First-principles data

## MoCu2Se4 (No. 121)
a Pourbaix diagram (r2SCAN+rVV10, with tabulated energies of ions and oxides) results
maximum fraction of atoms other than O and H dissolved or released as gas at pH 1 between −0.7 and 0.7 V: 100 %
volume of oxygen-bearing solid products relative to the original volume at the maximum Pourbaix decomposition energy (pH 1, −0.7 to 0.7 V): 0.0
max. ΔG_pbx (pH 1, −0.7 to 0.7 V): 0.54 eV per atom

## TaCuO3 (No. 167)
a Pourbaix diagram (r2SCAN, with tabulated energies of ions and oxides) results
maximum fraction of atoms other than O and H dissolved or released as gas at pH 1 between −0.7 and 0.7 V: 50 %
volume of oxygen-bearing solid products relative to the original volume at the maximum Pourbaix decomposition energy (pH 1, −0.7 to 0.7 V): 0.0
max. ΔG_pbx (pH 1, −0.7 to 0.7 V): 0.37 eV per atom

## Cs2Hg3Te4 (Ibam)
a Pourbaix diagram (r2SCAN+rVV10, with tabulated energies of ions and oxides) results
maximum fraction of atoms other than O and H dissolved or released as gas at pH 1 between −0.7 and 0.7 V: 100 %
volume of oxygen-bearing solid products relative to the original volume at the maximum Pourbaix decomposition energy (pH 1, −0.7 to 0.7 V): 0.0
max. ΔG_pbx (pH 1, −0.7 to 0.7 V): 0.68 eV per atom

## CsAg2AuTe2 (P-1)
a Pourbaix diagram (r2SCAN+rVV10, with tabulated energies of ions and oxides) results
maximum fraction of atoms other than O and H dissolved or released as gas at pH 1 between −0.7 and 0.7 V: 78 %
volume of oxygen-bearing solid products relative to the original volume at the maximum Pourbaix decomposition energy (pH 1, −0.7 to 0.7 V): 0.0
max. ΔG_pbx (pH 1, −0.7 to 0.7 V): 0.64 eV per atom